orthorhombic MnPt5 (space group Cmmm) by GGA-PBEsol => magnetic moment 0.74 μB per atom
monoclinic La2AlNiO6 (space group C2/m) by r²SCAN => magnetic moment 0.10 μB per atom
monoclinic Li2CrInO4 (space group C2/m) by GGA-PBEsol => magnetic moment 0.00 μB per atom
cubic MnCo3 (space group Pm-3m) by r2SCAN+SOC => magnetic moment 2.24 μB per atom; vs measured: Co0.75Mn0.25 (alloy, Fm-3m): saturation moment per atom 0.5 μB (magnetisation)
MoRuIrO6 (space group P3m1) by mBEEF => magnetic moment 0.22 μB per atom
tetragonal TiAg2 (space group I4/mmm) by OFR2 => magnetic moment 0.21 μB per atom
RbFeSe2 (space group C2/c) by PBEsol+SOC => magnetic moment 0.00 μB per atom
stannite Cu2MnSnSe4 (space group I-42m) by N12 => magnetic moment 0.58 μB per atom
Ni3Co2Cu (space group P-3m1) by PBEsol+SOC => magnetic moment 0.85 μB per atom
tetragonal PdNi2Ga (space group P4/mmm), (110) biaxial strain, ε = -0.8% by revTPSS => magnetic moment 0.21 μB per atom
BaCoAsO6 (space group P312), on the lattice of BaRhAsO6 by SOGGA => magnetic moment 0.22 μB per atom
tetragonal MnRh2Al3 (space group P4/mmm), (001) biaxial strain, ε = +1.5% by r²SCAN => magnetic moment 0.45 μB per atom